ordered CsBaP0.5As0.5 (space group P4mm) / PBEsol / ρ: 4.260 g cm⁻³ / mean nearest-neighbour distance: 3.275 Å / lattice constant a: 5.553 Å / lattice constant c: 8.171 Å / average Ba-site bond length (4 nearest neighbors): 3.208 Å
RhO2 (space group R-3m), using the CoO2 cell parameters / r²SCAN+D3(BJ) / electronic density of states near the Fermi level (within about 0.2 eV): 0.440 states/eV per atom / mean Fermi speed: 1.366 10⁵ m/s / spin polarization near the Fermi level: -75.35 % / largest single-site spin moment (m_max): 0.642 μ_B
C8H6F3NO (space group P-1), at 3 GPa / GW (G0W0 from HSE06) / computed smallest valence-to-conduction band gap at the same k-point: 5.849 eV
C4Cl3CoO4Pb (space group R3) / PET-OMAD-S+D3(BJ) (machine-learned potential) / bulk modulus: 8 GPa
C3H3N7O3 (space group P-1) / PET-MAD-S 1.6+D3(BJ) (machine-learned potential) / volume per atom: 10.7 Å3/atom; vs measured: volume 10.86 Å³/atom (150 K, diffraction)
Nb2WSe6 (space group C2/m) / rVV10 (remark: doubtful) / electronic density of states near the Fermi level (within about 0.2 eV): 0.344 states/eV per atom
In2O3 (space group C2/m), (001)-plane biaxial strain: +3% / BLYP+D3(BJ) / computed smallest valence-to-conduction band gap at the same k-point: 0.756 eV; vs measured: unstrained In2O3 (bixbyite, Ia-3): band gap 2.9 eV (direct)
Ir2Bi5O12 (space group C2/m) / MACE-MPA-0 (machine-learned potential) / lowest optical-branch frequency at the BZ center (negative for an imaginary mode): 39.94 cm⁻¹
Hf5NbAl2C4 (space group P3m1) / PBEsol / ρ: 10.28 g cm⁻³ / mean nearest-neighbour distance: 2.343 Å / lattice constant a: 3.237 Å / lattice constant c: 19.36 Å / average distance from the Hf site to its first coordination shell: 2.271 Å
BaAg2As2 (space group I4/mmm), at 2 GPa / r²SCAN / lattice constant a: 4.525 Å / lattice constant c: 11.16 Å / ρ: 7.312 g cm⁻³ / mean nearest-neighbour distance: 2.807 Å / d_min(Ag–first shell): 2.714 Å / distance from Ag to its farthest first-shell neighbor: 2.714 Å; vs measured: BaAg2As2 (I4/mmm) at ambient pressure: a = 4.603, c = 10.867 Å (295 K, diffraction)
MnRu2Co (space group I4/mmm) / PBEsol (remark: not the ground state) / volume per atom: 11.9 Å3/atom
CsRbCdNiF6 (space group F-43m), spins ferromagnetic / GW (G0W0 from r²SCAN) / computed energy gap: 5.78 eV
CoNiCu6 (space group P4/mmm) / PET-OMat-S (machine-learned potential) / lowest optical-branch frequency at the BZ center (negative for an imaginary mode): 119.9 cm⁻¹
ordered Hf0.5Ti1.5BiP (space group P3m1) / PBEsol (remark: without LO-TO splitting) / top zone-centre optical mode: 414 cm⁻¹
CaPtO3 (space group P6_322) / TASK / computed smallest valence-to-conduction band gap at the same k-point: 2.909 eV
2H-CuAlO2 / HSE06 / computed energy gap: 3.49 eV
NiTa2Cl12 (space group P-1), -1.2% uniaxial strain along [100] / rVV10 / volume per atom: 23.6 Å3/atom
HfVSe3Te (space group P3m1), using the HfTaSe3Te cell parameters / rVV10 / mean nearest-neighbour distance: 2.657 Å / average V-site bond length (6 nearest neighbors): 2.666 Å
Ga2Ti2O7 (space group C2/m) / SevenNet-l3i5 (machine-learned potential) / volume per atom: 12.4 Å3/atom
CrMoN2 (space group P4/mmm) / PBEsol / volume per atom: 9.3 Å3/atom
FeGa2 (space group P4/mmm) / MACE-MPA-0 (machine-learned potential) (remark: not the ground state) / Hill-averaged shear modulus GH: 66.44 GPa / VRH Young's modulus: 167.1 GPa / second-order elastic constant C11: 228.2 GPa / second-order elastic constant C12: 13.77 GPa / second-order elastic constant C13: 77.31 GPa / second-order elastic constant C33: 261.8 GPa
ordered Sn0.25Ge0.25Si0.5O2 (space group Pm) / GW (G0W0 from r²SCAN) / computed energy gap: 4.97 eV
ordered Tl2S0.5Se0.5 (space group C2/m), (010)-plane biaxial strain: -0.8% / r²SCAN+rVV10 / distance from S to its farthest first-shell neighbor: 2.947 Å
V5Pd (space group P4/mmm), (001)-plane biaxial strain: +0.8% / OFR2 / computed energy gap: 0.00 eV